Relaxed structures from a DFT study of interstitial Si in GeTe (R3m)

They can include metastable forms and reference structures, such as a clean host or a free molecule. Learned potentials proposed many of the starting structures, and made any amorphous part.

A periodic cell (Ge25SiTe25, charge +2), relaxed in r2SCAN+rVV10 with forces of up to 0.13 eV/Å left:
51
Lattice="0 0 -10.8076 10.4285 6.0209 -3.6025 0 -12.0418 -3.6025" pbc="T T T"
Te 10.425 -3.674 -16.605
Ge 10.41 -1.229 -14.489
Ge 8.326 -4.795 -14.407
Te 2.101 -6.004 -12.972
Te 4.226 -2.39 -12.959
Te 6.269 1.228 -12.959
Te 6.261 -6.005 -12.898
Te 8.391 -2.335 -12.902
Te 8.233 4.748 -12.303
Ge 4.099 -7.24 -10.944
Ge 2.011 -3.585 -10.946
Ge 6.214 -3.637 -10.93
Ge 8.32 -0.037 -10.859
Ge 4.114 -0.031 -10.843
Ge 6.197 3.573 -10.779
Te 8.444 -4.731 -9.468
Te 2.102 -8.405 -9.364
Te 0.04 -4.774 -9.362
Te 4.215 -4.821 -9.373
Te 2.038 -1.183 -9.403
Te 6.28 -1.207 -9.368
Te 8.365 2.401 -9.299
Te 4.085 2.351 -9.242
Ge 0.048 -9.591 -7.383
Ge 8.384 4.838 -7.431
Ge 2.075 -6.034 -7.252
Ge 6.026 -5.917 -7.289
Ge 8.336 -2.493 -7.343
Ge 4.147 -2.418 -7.286
Ge 6.215 1.138 -7.346
Ge 2.112 1.212 -7.306
Ge 10.39 1.174 -7.326
Ge 0.019 -2.436 -7.204
Te 6.26 3.607 -5.891
Te 0.051 -7.191 -5.751
Te 6.321 -3.607 -5.759
Te 4.208 -0.005 -5.759
Te 8.362 0.035 -5.769
Te 4.198 -7.234 -5.75
Te 2.18 -3.617 -5.7
Te 0.049 0.024 -5.686
Si 8.243 4.753 -4.002
Ge 2.149 -1.19 -3.785
Ge 4.134 -4.827 -3.658
Ge 8.324 2.147 -3.691
Ge 4.188 2.415 -3.725
Ge 2.036 -8.477 -3.634
Ge 6.244 -1.218 -3.644
Te 0.128 -2.365 -2.268
Te 2.131 1.226 -2.187
Ge 0.079 0.04 -0.346

A periodic cell (Ge50SiTe50, charge +2), relaxed in r2SCAN+rVV10:
101
Lattice="10.4285 -6.0209 -7.205 0 12.0418 -7.205 10.4285 6.0209 7.205" pbc="T T T"
Ge 10.431 3.515 -10.775
Ge 12.499 7.162 -10.821
Ge 8.338 7.243 -10.734
Te 16.629 9.662 -9.541
Te 10.409 -1.148 -9.366
Te 14.582 6.061 -9.365
Te 4.165 9.685 -9.356
Te 12.499 9.683 -9.361
Te 8.329 2.43 -9.306
Te 12.557 2.428 -9.279
Te 6.229 6.069 -9.308
Te 10.429 6.075 -9.309
Te 8.333 9.765 -9.266
Si 18.659 10.784 -7.652
Ge 14.589 8.37 -7.297
Ge 10.395 1.116 -7.238
Ge 8.349 4.71 -7.194
Ge 12.531 4.747 -7.214
Ge 6.241 8.33 -7.225
Ge 10.441 8.334 -7.229
Ge 4.17 11.966 -7.24
Ge 8.336 11.971 -7.227
Ge 12.485 11.976 -7.233
Te 10.397 -3.592 -5.771
Te 8.335 0.005 -5.756
Te 12.478 0.027 -5.764
Te 4.139 7.271 -5.768
Te 12.532 7.275 -5.772
Te 16.665 7.287 -5.778
Te 6.241 10.878 -5.773
Te 10.417 10.889 -5.761
Te 6.247 3.639 -5.738
Te 10.435 3.635 -5.727
Te 14.602 3.66 -5.744
Te 8.335 7.256 -5.742
Te 2.071 10.869 -5.745
Te 14.58 10.879 -5.745
Te 18.767 10.852 -5.143
Ge 14.53 -1.259 -3.727
Ge 16.682 2.377 -3.693
Ge 8.336 9.497 -3.674
Ge 6.226 13.149 -3.682
Ge 10.451 13.166 -3.672
Ge 6.265 -1.231 -3.574
Ge 10.412 -1.244 -3.589
Ge 4.149 2.344 -3.594
Ge 8.332 2.342 -3.637
Ge 12.508 2.345 -3.591
Ge 6.247 5.926 -3.635
Ge 10.423 5.928 -3.634
Ge 2.085 5.967 -3.6
Ge 14.59 5.957 -3.605
Ge 18.762 5.962 -3.641
Ge 4.158 9.547 -3.614
Ge 16.678 9.549 -3.57
Ge 12.512 9.555 -3.605
Ge 14.607 13.177 -3.615
Te 18.763 1.281 -2.277
Te 10.472 15.701 -2.307
Te 8.332 4.849 -2.161
Te 16.68 4.869 -2.159
Te 6.256 8.461 -2.169
Te 10.41 8.462 -2.166
Te 8.329 12.121 -2.163
Te 12.51 12.084 -2.157
Te 2.015 1.231 -2.14
Te 14.661 1.222 -2.136
Te 6.231 1.264 -2.134
Te 10.427 1.262 -2.137
Te 4.151 4.848 -2.145
Te 12.511 4.843 -2.147
Te 14.532 8.446 -2.071
Ge 0.131 0.005 -0.051
Ge 18.775 3.519 -0.083
Ge 8.331 14.184 -0.075
Ge 12.518 14.394 -0.073
Ge 16.452 0.088 -0.041
Ge 2.066 3.546 -0.037
Ge 6.238 3.571 -0.008
Ge 10.426 3.572 -0.011
Ge 14.595 3.572 -0.027
Ge 16.716 7.138 -0.027
Ge 4.114 7.171 -0.035
Ge 8.336 7.168 -0.03
Ge 12.564 7.177 -0.039
Ge 6.239 10.754 -0.047
Ge 10.43 10.756 -0.045
Ge 14.581 10.76 -0.011
Te 16.687 2.448 1.44
Te 4.141 2.456 1.435
Te 8.329 2.471 1.438
Te 12.511 2.465 1.442
Te 6.245 6.085 1.444
Te 10.414 6.089 1.443
Te 14.613 6.059 1.446
Te 8.33 9.69 1.429
Te 10.42 13.311 1.432
Te 12.49 9.678 1.46
Ge 8.361 4.76 3.376
Ge 12.573 4.761 3.487
Ge 10.433 8.396 3.512

A periodic cell (Ge25SiTe25, charge +4), relaxed in r2SCAN+rVV10 with forces of up to 0.11 eV/Å left:
51
Lattice="0 0 -10.8076 10.4285 6.0209 -3.6025 0 -12.0418 -3.6025" pbc="T T T"
Ge 8.268 -4.849 -14.433
Ge 10.408 -1.181 -14.365
Te 8.216 4.741 -13.127
Te 6.225 -6.04 -12.954
Te 4.134 -2.412 -12.957
Te 6.26 1.16 -12.956
Te 0.086 -9.463 -12.879
Te 2.06 -5.976 -12.942
Te 8.345 -2.431 -12.923
Te 10.41 1.252 -12.928
Ge 5.962 -3.621 -11.01
Ge 4.081 -7.256 -10.871
Ge 10.391 -3.696 -10.923
Ge 1.977 -3.619 -10.89
Ge 8.288 -0.111 -10.874
Ge 6.147 3.543 -10.874
Ge 4.3 -0.046 -10.838
Ge 10.365 3.56 -10.832
Ge 0.902 0.514 -10.73
Te 4.086 -4.816 -9.394
Te 8.256 -4.837 -9.439
Te 10.411 -1.243 -9.352
Te 8.312 2.384 -9.352
Te 2.075 -8.424 -9.287
Te 6.288 -1.255 -9.338
Te 2.282 -1.225 -9.28
Te 4.188 2.409 -9.35
Te 10.414 6.009 -9.295
Ge 8.145 4.697 -7.49
Ge 10.278 0.945 -7.408
Ge 6.043 -6.017 -7.319
Ge 8.288 -2.508 -7.287
Ge 6.194 1.128 -7.269
Ge 1.997 -6.052 -7.246
Ge 4.188 -2.443 -7.162
Ge 2.071 1.189 -7.15
Te 8.304 -0.08 -5.791
Te 10.373 3.54 -5.838
Te 6.185 3.564 -5.759
Te 4.136 -7.208 -5.747
Te 6.291 -3.659 -5.722
Te 2.072 -3.603 -5.72
Te 4.174 -0.019 -5.683
Si 9.453 5.452 -4.391
Ge 4.052 -4.819 -3.67
Ge 1.997 -1.2 -3.719
Ge 8.247 2.215 -3.716
Ge 4.324 2.49 -3.742
Ge 2.117 -8.304 -3.628
Ge 6.188 -1.275 -3.645
Te 2.094 1.206 -2.171

A periodic cell (Ge25SiTe25, charge +1, atomic moments summing to 0.6 μB), relaxed in r2SCAN+rVV10 with forces of up to 0.14 eV/Å left:
51
Lattice="0 0 -10.8076 10.4285 6.0209 -3.6025 0 -12.0418 -3.6025" pbc="T T T"
Te 10.422 -3.657 -16.56
Ge 10.408 -1.254 -14.515
Ge 8.304 -4.755 -14.394
Te 2.091 -5.995 -12.981
Te 4.248 -2.378 -12.958
Te 6.285 1.245 -12.971
Te 6.258 -6.01 -12.885
Te 8.414 -2.302 -12.89
Te 8.327 4.801 -12.173
Ge 4.103 -7.26 -10.983
Ge 2.003 -3.579 -10.929
Ge 6.204 -3.636 -10.943
Ge 8.311 -0.032 -10.863
Ge 4.103 -0.059 -10.833
Ge 6.201 3.573 -10.822
Te 8.465 -4.724 -9.459
Te 2.104 -8.387 -9.366
Te 4.214 -4.833 -9.4
Te 2.051 -1.195 -9.355
Te 6.283 -1.217 -9.377
Te 0.039 -4.744 -9.349
Te 4.083 2.353 -9.265
Te 8.358 2.4 -9.283
Ge 0.065 -9.609 -7.399
Ge 6.2 1.155 -7.381
Ge 8.35 4.819 -7.404
Ge 2.082 -6.04 -7.265
Ge 6.042 -5.934 -7.325
Ge 8.333 -2.504 -7.324
Ge 4.118 -2.408 -7.31
Ge 2.096 1.205 -7.311
Ge 10.384 1.161 -7.342
Ge 0.041 -2.48 -7.19
Te 6.218 3.586 -5.932
Te 0.066 -7.181 -5.752
Te 4.224 -7.228 -5.763
Te 4.221 -0.01 -5.764
Te 8.353 0.04 -5.796
Te 2.216 -3.614 -5.684
Te 6.344 -3.626 -5.747
Te 0.071 0.035 -5.67
Ge 10.404 5.998 -4.004
Ge 2.144 -1.169 -3.799
Ge 4.165 2.401 -3.753
Si 8.22 4.737 -3.842
Ge 4.133 -4.834 -3.66
Ge 6.244 -1.209 -3.665
Ge 8.319 2.167 -3.725
Ge 2.004 -8.469 -3.629
Te 0.143 -2.353 -2.26
Te 2.155 1.238 -2.199

A periodic cell (Ge25SiTe25, charge +4), relaxed in r2SCAN+rVV10 with forces of up to 0.12 eV/Å left:
51
Lattice="0 0 -10.8076 10.4285 6.0209 -3.6025 0 -12.0418 -3.6025" pbc="T T T"
Ge 8.313 -4.816 -14.416
Te 8.265 4.771 -13.111
Te 0.133 -9.433 -12.858
Te 6.269 -6.009 -12.937
Te 2.103 -5.949 -12.924
Te 4.177 -2.386 -12.938
Te 8.39 -2.403 -12.902
Te 6.308 1.187 -12.931
Ge 8.153 -7.33 -11.044
Ge 6.003 -3.6 -10.995
Ge 4.114 -7.226 -10.856
Ge 10.419 -3.672 -10.916
Ge 2.014 -3.591 -10.873
Ge 6.198 3.574 -10.86
Ge 8.335 -0.079 -10.843
Ge 4.35 -0.015 -10.821
Ge 10.414 3.585 -10.813
Ge 0.026 -7.18 -10.741
Ge 0.952 0.546 -10.702
Te 4.127 -4.79 -9.381
Te 8.297 -4.813 -9.412
Te 2.119 -8.392 -9.265
Te 0.022 -4.744 -9.31
Te 2.33 -1.198 -9.259
Te 6.334 -1.23 -9.316
Te 4.242 2.442 -9.34
Te 8.361 2.412 -9.333
Ge 10.316 0.973 -7.393
Ge 6.087 -5.993 -7.304
Ge 8.331 -2.482 -7.263
Ge 6.235 1.147 -7.252
Ge 2.037 -6.028 -7.23
Ge 4.229 -2.415 -7.138
Ge 2.108 1.218 -7.131
Te 8.347 -0.053 -5.773
Te 10.411 3.57 -5.816
Te 0.027 -7.236 -5.73
Te 4.181 -7.18 -5.724
Te 2.114 -3.581 -5.699
Te 6.334 -3.635 -5.704
Te 0.035 0.02 -5.681
Te 4.223 0.007 -5.662
Te 6.218 3.588 -5.737
Si 9.505 5.486 -4.37
Ge 2.031 -1.186 -3.709
Ge 8.288 2.248 -3.703
Ge 4.342 2.499 -3.682
Ge 2.167 -8.279 -3.611
Ge 4.096 -4.792 -3.644
Ge 6.227 -1.247 -3.628
Te 2.125 1.223 -2.159

A periodic cell (Ge25SiTe25, charge +4), relaxed in r2SCAN+rVV10 with forces of up to 0.12 eV/Å left:
51
Lattice="0 0 -10.8076 10.4285 6.0209 -3.6025 0 -12.0418 -3.6025" pbc="T T T"
Te 8.261 -7.156 -16.619
Ge 6.1 -8.356 -14.464
Ge 8.319 -4.839 -14.475
Ge 10.324 -1.388 -14.546
Ge 4.223 -4.773 -14.32
Te 10.412 1.174 -13.02
Te 0.023 -9.597 -12.905
Te 4.187 -9.536 -12.905
Te 6.329 -5.983 -12.89
Te 2.115 -5.935 -12.87
Te 8.354 -2.424 -12.935
Te 6.234 1.236 -12.895
Te 4.219 -2.347 -12.834
Ge 9.574 3.163 -11.478
Ge 2.018 -3.592 -10.879
Ge 8.294 -0.102 -10.861
Ge 4.38 0.161 -10.901
Ge 2.186 -10.646 -10.802
Ge 4.096 -7.159 -10.824
Ge 8.305 -7.198 -10.777
Ge 6.223 -3.607 -10.81
Te 8.232 2.395 -9.4
Te 0.146 -11.85 -9.269
Te 6.268 -8.373 -9.29
Te 2.113 -8.32 -9.284
Te 8.387 -4.757 -9.266
Te 4.175 -4.745 -9.306
Te 6.309 -1.172 -9.303
Te 2.112 -1.142 -9.3
Ge 2.013 -5.959 -7.276
Ge 6.002 -5.951 -7.346
Ge 10.368 -6.026 -7.274
Ge 4.117 -9.579 -7.197
Ge 4.352 -2.353 -7.205
Ge 8.326 -2.441 -7.219
Ge 6.205 1.217 -7.214
Ge 10.393 1.227 -7.175
Ge 0.024 -9.539 -7.116
Si 1.046 -1.758 -7.074
Te 0.031 -7.11 -5.686
Te 4.12 -7.133 -5.732
Te 6.324 -3.577 -5.682
Te 2.284 -3.51 -5.671
Te 4.246 0.086 -5.688
Te 8.359 0.053 -5.687
Te 2.12 -10.753 -5.629
Ge 8.188 2.362 -3.802
Ge 2.036 -8.396 -3.6
Ge 6.237 -1.21 -3.597
Ge 2.111 -1.143 -3.496
Te 0.03 -2.346 -2.045

A periodic cell (Ge25SiTe25, charge -2), relaxed in r2SCAN+rVV10 with forces of up to 0.44 eV/Å left:
51
Lattice="0 0 -10.8076 10.4285 6.0209 -3.6025 0 -12.0418 -3.6025" pbc="T T T"
Ge 8.35 -4.741 -14.564
Ge 8.351 2.407 -14.375
Te 2.062 -6.043 -13.019
Te 6.366 -5.977 -12.991
Te 4.264 -2.344 -12.993
Te 8.486 -2.325 -12.962
Te 0.053 -9.624 -12.819
Te 6.37 1.233 -12.825
Te 8.513 4.818 -12.765
Ge 6.406 -3.53 -11.246
Ge 4.197 -7.464 -11.077
Ge 1.898 -3.47 -11.075
Ge 0.046 -7.192 -11.036
Ge 8.255 -7.156 -10.865
Ge 4.188 -0.112 -10.868
Ge 6.183 3.486 -10.925
Ge 10.354 3.58 -10.918
Ge 2.088 -10.83 -10.77
Ge 10.377 -3.664 -10.812
Ge 8.266 -0.014 -10.821
Te 4.165 -4.822 -10.247
Te 4.206 2.28 -9.369
Te 2.211 -8.345 -9.288
Te 6.272 -8.323 -9.275
Te 0.146 -4.758 -9.289
Te 8.346 -4.773 -9.277
Te 2.192 -1.249 -9.277
Te 6.294 -1.223 -9.28
Te 8.372 2.412 -9.314
Te 0.079 -11.961 -9.223
Te 10.357 -1.243 -9.051
Si 4.123 -4.849 -7.837
Ge 2.062 -6.034 -7.272
Ge 10.346 1.121 -7.335
Ge 6.175 1.178 -7.262
Ge 6.077 -6.091 -7.169
Ge 4.032 -2.533 -7.171
Ge 8.421 -2.36 -7.243
Te 10.346 3.705 -5.772
Te 2.105 -10.82 -5.717
Te 8.376 0.04 -5.61
Te 4.262 0.142 -5.561
Te 4.16 -7.287 -5.528
Te 2.031 -3.605 -5.53
Te 6.376 -3.543 -5.517
Ge 4.195 -4.808 -3.764
Ge 6.322 -1.239 -3.756
Ge 1.962 -8.454 -3.74
Ge 1.947 -1.2 -3.721
Ge 4.1 2.357 -3.714
Ge 10.366 5.966 -3.652

A periodic cell (Ge25SiTe25, charge -2), relaxed in r2SCAN+rVV10:
51
Lattice="0 0 -10.8076 10.4285 6.0209 -3.6025 0 -12.0418 -3.6025" pbc="T T T"
Te 10.355 -3.66 -16.62
Ge 8.311 -4.837 -14.685
Ge 6.168 -8.422 -14.46
Ge 10.336 -1.38 -14.516
Te 8.2 -2.394 -13.069
Te 6.336 -5.978 -12.962
Te 4.136 -9.607 -12.866
Te 2.09 -6.074 -12.867
Te 4.171 -2.362 -12.898
Te 8.329 4.776 -12.901
Te 6.421 1.186 -12.83
Ge 4.422 -7.097 -11.083
Ge 1.897 -10.843 -10.909
Ge 2.096 -3.651 -10.851
Ge 10.354 -3.655 -10.935
Ge 6.262 -3.558 -10.864
Ge 4.093 -0.044 -10.876
Ge 8.312 -0.015 -10.911
Ge 10.384 3.49 -10.873
Si 0.955 -9.09 -9.48
Te 10.371 5.886 -9.471
Te 4.294 -4.658 -9.36
Te 2.072 -1.253 -9.361
Te 6.259 -1.156 -9.353
Te 0.108 -4.975 -9.331
Te 8.384 2.384 -9.298
Te 8.222 -4.889 -9.125
Te 3.004 -7.905 -8.901
Ge 10.311 -6.064 -7.291
Ge 6.309 -6 -7.329
Ge 8.251 -2.505 -7.291
Ge 4.101 -2.328 -7.271
Ge 10.354 1.142 -7.266
Ge 8.4 4.783 -7.261
Ge 6.235 1.215 -7.246
Ge 2.036 -5.979 -7.087
Te 6.461 3.63 -5.756
Te 2.047 -10.797 -5.733
Te 0.019 -7.283 -5.728
Te 6.211 -3.612 -5.695
Te 8.295 0.003 -5.75
Te 4.093 0.161 -5.726
Te 2.156 -3.473 -5.627
Te 4.195 -7.214 -5.476
Ge 2.141 -8.403 -3.749
Ge 4.137 -4.91 -3.654
Ge 2.057 -1.229 -3.7
Ge 6.131 -1.19 -3.666
Ge 8.391 2.292 -3.662
Ge 4.188 2.334 -3.49
Te 0.044 -2.44 -2.144

A periodic cell (Ge25SiTe25, charge -1, atomic moments summing to 0.6 μB), relaxed in r2SCAN+rVV10:
51
Lattice="0 0 -10.8076 10.4285 6.0209 -3.6025 0 -12.0418 -3.6025" pbc="T T T"
Te 8.264 -7.222 -16.631
Te 10.328 -3.708 -16.385
Ge 6.463 -8.253 -14.684
Ge 8.383 -4.836 -14.554
Ge 2.173 -8.54 -14.343
Te 6.158 -6.086 -12.963
Te 2.075 -6.03 -12.973
Te 8.339 -2.475 -12.962
Te 6.409 1.034 -13.001
Te 10.392 1.254 -13.003
Te 10.312 -6.06 -12.847
Te 4.163 -2.241 -12.843
Te 4.025 -9.712 -12.603
Ge 8.301 -7.21 -10.952
Ge 2.095 -10.823 -10.906
Ge 4.167 -7.264 -10.898
Ge 2.035 -3.601 -10.921
Ge 6.222 -3.606 -10.924
Ge 8.369 -0.057 -10.861
Ge 10.318 3.606 -10.876
Ge 0.009 -7.341 -10.85
Ge 4.119 -0.008 -10.823
Te 4.146 -4.787 -9.403
Te 8.358 -4.808 -9.423
Te 2.045 -1.189 -9.38
Te 6.277 -1.214 -9.353
Te 8.301 2.358 -9.352
Te 2.06 -8.459 -9.279
Te 6.19 -8.442 -9.285
Ge 6.387 -5.853 -7.546
Ge 0.023 -9.684 -7.407
Ge 10.394 -6.023 -7.369
Ge 1.9 -5.939 -7.426
Ge 4.126 -2.37 -7.336
Ge 8.384 -2.42 -7.287
Ge 10.349 1.167 -7.342
Ge 6.194 1.175 -7.173
Te 4.192 -6.386 -5.899
Te 6.331 -3.545 -5.873
Te 0.07 -7.244 -5.761
Te 1.986 -3.533 -5.84
Te 8.364 -0.019 -5.766
Te 10.362 3.589 -5.753
Te 4.134 -0.08 -5.714
Si 4.238 -8.635 -4.875
Ge 8.315 2.358 -3.757
Ge 1.969 -1.258 -3.693
Ge 6.227 -1.28 -3.693
Ge 4.08 -4.723 -3.552
Ge 4.237 2.286 -3.447
Te 1.953 1.078 -2.176

A periodic cell (Ge25SiTe25, charge -1, atomic moments summing to 0.6 μB), relaxed in r2SCAN+rVV10 with forces of up to 0.15 eV/Å left:
51
Lattice="0 0 -10.8076 10.4285 6.0209 -3.6025 0 -12.0418 -3.6025" pbc="T T T"
Te 8.362 -7.112 -16.568
Ge 8.299 -4.765 -14.519
Ge 10.416 -1.139 -14.476
Te 6.271 -6.05 -13.075
Te 4.144 -2.399 -13.071
Te 0.152 -9.569 -12.924
Te 2.116 -6.013 -12.934
Te 8.336 -2.332 -12.92
Te 6.301 1.202 -12.927
Ge 6.176 -3.832 -11.107
Ge 2.017 -3.622 -11.057
Ge 3.931 0.086 -11.106
Ge 2.053 -10.801 -10.997
Ge 4.166 -7.322 -10.897
Ge 8.314 -7.132 -10.874
Ge 10.353 -3.502 -10.937
Ge 8.509 0.122 -10.902
Ge 6.293 3.536 -10.931
Te 4.162 -4.939 -9.523
Te 5.365 -1.698 -9.522
Te 1.957 -1.106 -9.526
Te 0.043 -11.927 -9.44
Te 2.166 -8.43 -9.354
Te 0.101 -4.732 -9.373
Te 8.316 -4.622 -9.398
Te 4.311 2.326 -9.389
Te 8.473 2.587 -9.379
Te 6.369 -8.288 -9.321
Si 7.387 -0.53 -8.843
Ge 6.246 -6.02 -7.387
Ge 2.151 -6.032 -7.294
Ge 10.324 -5.933 -7.309
Ge 0 -2.305 -7.302
Ge 3.975 -2.495 -7.195
Ge 8.273 -2.229 -7.223
Ge 6.343 1.108 -7.23
Te 2.052 -10.771 -5.879
Te 0.194 -7.17 -5.772
Te 4.269 -7.204 -5.833
Te 6.207 -3.511 -5.795
Te 4.213 -0.045 -5.797
Te 1.95 -3.665 -5.569
Te 8.413 0.067 -5.505
Ge 4.104 -4.79 -3.77
Ge 2.06 -1.231 -3.767
Ge 6.264 -1.17 -3.756
Ge 2.123 -8.465 -3.667
Ge 4.168 2.391 -3.725
Ge 8.365 2.418 -3.662
Ge 0.047 -4.761 -3.621
Te 0.006 -2.346 -2.128

A periodic cell (Ge25SiTe25, charge +1, atomic moments summing to 0.6 μB), relaxed in r2SCAN+rVV10:
51
Lattice="0 0 -10.8076 10.4285 6.0209 -3.6025 0 -12.0418 -3.6025" pbc="T T T"
Te 7.596 -7.653 -16.749
Ge 8.476 -4.886 -14.282
Te 6.259 1.089 -13.114
Te 0.133 -9.462 -13.014
Te 6.343 -6.064 -13.028
Te 2.163 -5.948 -13.042
Te 4.259 -2.429 -12.987
Te 8.436 -2.305 -12.977
Te 10.426 1.342 -13.015
Si 9.576 5.522 -12.277
Ge 2.04 -3.537 -10.957
Ge 8.384 0.026 -10.961
Ge 4.148 -7.26 -10.921
Ge 0.032 -7.137 -10.892
Ge 6.322 -3.627 -10.905
Ge 4.268 -0.005 -10.908
Ge 6.163 3.553 -10.854
Ge 0.214 0.116 -10.793
Te 4.167 -4.775 -9.5
Te 2.103 -8.392 -9.378
Te 2.307 -1.183 -9.41
Te 6.365 -1.182 -9.446
Te 8.349 2.5 -9.416
Te 8.381 -4.831 -9.317
Te 4.09 2.358 -9.243
Te 0.094 -11.983 -9.083
Ge 6.016 -5.934 -7.494
Ge 8.388 -2.493 -7.355
Ge 2.021 -5.969 -7.341
Ge 4.269 -2.425 -7.293
Ge 6.217 1.194 -7.315
Ge 2.195 1.264 -7.302
Ge 8.395 4.844 -7.303
Ge 0.023 -9.627 -7.194
Ge 0.005 -2.263 -7.068
Te 4.072 -7.165 -5.915
Te 8.38 -0.034 -5.898
Te 0.029 -7.14 -5.78
Te 6.374 -3.682 -5.807
Te 2.223 -3.583 -5.776
Te 4.217 -0.01 -5.777
Te 6.247 3.603 -5.847
Ge 8.291 2.158 -3.89
Ge 4.214 -4.803 -3.755
Ge 4.15 2.394 -3.786
Ge 2.138 -8.353 -3.706
Ge 0.025 -4.765 -3.698
Ge 6.269 -1.287 -3.735
Ge 2.107 -1.192 -3.599
Te 2.172 1.251 -2.161
Te 0.012 -2.369 -2.114

A periodic cell (Ge25SiTe25, charge +3, atomic moments summing to 0.6 μB), relaxed in r2SCAN+rVV10 with forces of up to 0.18 eV/Å left:
51
Lattice="0 0 -10.8076 10.4285 6.0209 -3.6025 0 -12.0418 -3.6025" pbc="T T T"
Ge 2.115 -8.67 -14.454
Ge 8.382 -4.857 -14.431
Ge 10.419 -1.265 -14.437
Ge 6.289 -1.242 -14.422
Te 0.031 -9.633 -12.953
Te 6.313 -6.035 -12.962
Te 4.204 -2.435 -12.964
Te 8.328 -2.46 -12.857
Te 6.283 1.179 -12.943
Te 8.387 4.812 -12.947
Te 2.019 -6.038 -12.527
Ge 6.363 -3.602 -10.903
Ge 8.319 -0.035 -10.877
Ge 6.27 3.587 -10.909
Ge 10.363 3.556 -10.913
Ge 4.169 -7.277 -10.794
Ge 2.079 -3.648 -10.772
Ge 0.015 -0.059 -10.832
Ge 4.182 -0.012 -10.823
Te 2.098 -8.464 -9.308
Te 0.003 -4.848 -9.291
Te 4.224 -4.822 -9.296
Te 8.377 -4.84 -9.342
Te 2.126 -1.163 -9.286
Te 6.268 -1.213 -9.333
Te 4.244 2.426 -9.337
Te 8.382 2.379 -9.342
Ge 2.212 -6.01 -7.554
Ge 6.366 -6.011 -7.359
Ge 8.549 -2.344 -7.39
Ge 0.013 -9.699 -7.287
Ge 4.248 -2.44 -7.322
Ge 2.092 1.099 -7.246
Ge 6.256 1.143 -7.235
Ge 10.334 1.222 -7.181
Ge 8.382 4.745 -7.216
Te 4.294 -7.298 -5.915
Te 2.126 -3.588 -5.852
Te 0.036 -7.241 -5.78
Te 6.277 -3.644 -5.721
Te 0.032 -0.032 -5.738
Te 4.211 -0.035 -5.742
Te 8.36 -0.035 -5.733
Te 6.33 3.576 -5.699
Si 2.407 -6.027 -4.335
Ge 4.559 -4.652 -3.759
Ge 2.098 -1.295 -3.706
Ge 4.15 2.26 -3.726
Ge 8.31 2.379 -3.649
Te 0.074 -2.409 -2.109
Te 2.115 1.202 -2.141

A periodic cell (Ge25SiTe25, charge +4), relaxed in r2SCAN+rVV10 with forces of up to 0.13 eV/Å left:
51
Lattice="0 0 -10.8076 10.4285 6.0209 -3.6025 0 -12.0418 -3.6025" pbc="T T T"
Ge 8.294 -4.855 -14.399
Ge 10.403 -1.153 -14.416
Te 0.058 -9.428 -12.984
Te 4.176 -9.628 -12.913
Te 2.133 -5.997 -12.944
Te 6.255 -6.05 -12.921
Te 4.173 -2.406 -12.919
Te 8.37 -2.411 -12.93
Te 6.23 1.17 -12.925
Te 8.374 4.69 -12.915
Ge 10.417 -3.497 -11.058
Ge 8.335 -7.202 -10.961
Ge 6.08 -3.505 -10.947
Ge 4.125 0.044 -10.897
Ge 8.268 -0.023 -10.86
Ge 4.182 -7.225 -10.845
Ge 2.131 -3.771 -10.822
Ge 6.198 3.545 -10.799
Ge 10.387 3.53 -10.755
Si 0.052 -1.139 -10.709
Te 8.345 -4.737 -9.496
Te 6.217 -1.191 -9.368
Te 2.108 -8.436 -9.306
Te 0.037 -4.85 -9.279
Te 4.23 -4.827 -9.315
Te 2.164 -1.319 -9.281
Te 8.334 2.369 -9.294
Ge 4.355 -9.435 -7.429
Ge 6.283 -5.983 -7.29
Ge 8.22 -2.309 -7.279
Ge 10.383 1.014 -7.311
Ge 2.093 -6.006 -7.244
Ge 4.191 -2.464 -7.151
Ge 2.071 1.192 -7.199
Ge 6.212 1.188 -7.229
Te 2.138 -10.783 -5.789
Te 0.027 -7.186 -5.759
Te 4.269 -7.173 -5.776
Te 2.13 -3.63 -5.68
Te 6.308 -3.618 -5.715
Te 0.006 -0.018 -5.679
Te 4.19 -0.011 -5.659
Te 8.349 -0.008 -5.73
Te 6.277 3.591 -5.723
Ge 0.014 -10.987 -4.293
Ge 2.169 -8.308 -3.673
Ge 4.143 -4.799 -3.652
Ge 2.06 -1.17 -3.674
Ge 6.174 -1.212 -3.637
Ge 8.265 2.252 -3.609
Te -0.001 -2.454 -2.146
